Calculated properties

[PBEsol] IrCo2NiAl4 in R-3m, Ge substituting for Al (next to 6 Al, 4 Co, 3 Ir and 1 Ni), 1 in 16: lattice constant a = 4.087 Å, lattice constant c = 20.02 Å, mean distance from the doped site to its 14 nearest neighbours = 2.683 Å, change in volume per atom = 0.187 %
[HSE06] AgNO₃ in #18: lattice constant a = 4.025 Å, lattice constant b = 6.683 Å, lattice constant c = 5.220 Å, density = 4.018 g/cm³, mean distance to the nearest neighbour = 1.487 Å, mean distance from Ag to its 6 nearest neighbours = 2.520 Å [expt.: AgNO3 (Pbca): density = 4.352 g/cm³ (292 K)]
[r²SCAN] BiNi₂ZrSc₄ in #69: lattice constant a = 9.843 Å, lattice constant b = 9.846 Å, lattice constant c = 13.53 Å
[PBEsol] TiEuO₃Cl, (100) surface slab, thickness: approx. 9 Å: lattice constant a = 3.882 Å, lattice constant b = 10.02 Å, mean distance to the nearest neighbour = 2.063 Å, height between the outermost atoms = 8.649 Å
[r²SCAN] MnP-type PdSi (remark: doubtful: the k-mesh, or the interpolation on it, may be too coarse): lattice constant a = 5.598 Å, lattice constant b = 3.430 Å, lattice constant c = 6.150 Å [expt.: a = 5.599, b = 3.381, c = 6.133 Å (diffraction, on the paper's own axes)]
[r²SCAN] Ga₄Zn₃PtCa₂ in #115: lattice constant a = 4.185 Å, lattice constant c = 10.71 Å
[PBEsol] CoAgCu3 in I4mm: lattice constant a = 2.610 Å, lattice constant c = 18.02 Å
[r²SCAN] Al₄CuNi₃ in #229, Zn_Al defect, 1/16 substitution: lattice constant a = 5.764 Å, mean distance from the doped site to its 8 nearest neighbours = 2.517 Å, change in volume per atom = -0.129 %